compound	symmetry	case	theory	result	experimental value
intermetallic MgAuGa(30-32) slab	P-62m	-	DFT-r2SCAN	E_vac − EF 3.96 eV	-
NiAs-type ScTe	P63/mmc	compare: elements	DFT (LDA)	volume V calculated within the local density approximation (LDA) 23.82 Å3/atom; formation energy in the local density approximation -1.275 eV/atom	-
sodium copper iron oxide Na4Cu3FeO8	R-3m	-	r2SCANh	calculated band gap Eg 1.57 eV	-
titanium zinc oxide Ti3ZnO	Cmcm	-	DFT-r2SCAN	300 K resistivity of 8-nm-wide square nanowires from r2SCAN, corrected for spin-orbit interaction where applicable 27.3 micro-ohm cm; Drude momentum relaxation time of electrons at room temperature in r2SCAN, with any spin-orbit coupling correction included 9.6 fs; phonon-limited resistivity at 77 K from the Ziman formula (r2SCAN, including any spin-orbit correction) 4.84 micro-ohm cm; Drude plasma frequency from r2SCAN, SOC-corrected where applicable 3.37 eV; (1/ρ)(dρ/dT) of the phonon-limited resistivity at room temperature in r2SCAN with any SOC correction 0.396 % per K; electrical resistivity anisotropy ratio (max/min) 4.80	-
CdI2-type GeI2	-	-	optB86b-vdW	average volume per atom 35.5 Å3/atom	GeI2 (P-6m2): volume 32.94 Å³/atom (diffraction)
TlY2CuSe4	Cmcm	-	DFT-HSE06	Δn at 248 nm (HSE06 bands) 0.497; 248 nm refractive index calculated with the HSE06 hybrid functional 2.81	-
Cu2CdSiSe4	I-42m	-	DFT-r2SCAN	magnetic moment 0.00 μB per atom	-
sodium lithium magnesium germanide NaLiMgGe	F-43m	-	r2SCAN+rVV10	E_f -0.26 eV/atom	-
LaPt5	P6/mmm	-	DFT-r2SCAN	e-ph-limited resistivity at room temperature, minimised over current direction 14.12 micro-ohm cm	-
intermetallic FePt4	I4/m	-	DFT-r2SCAN	maximum magnetic moment on an individual atom 3.46 μB; magnetization 0.75 T; magnitude of the spin polarisation of the Fermi-level density of states 58 %; energy gain of the FM state over the most stable alternative spin configuration 73 meV per magnetic atom	-
double perovskite NiMnSc2O6	-	-	r2SCAN+U	magnetic moment 0.50 μB per atom	-
perovskite KUO3	-	-	r2SCAN+U	E_f -3.18 eV/atom	formation enthalpy -1522.9 kJ/mol (powder, 298.15 K, solution calorimetry)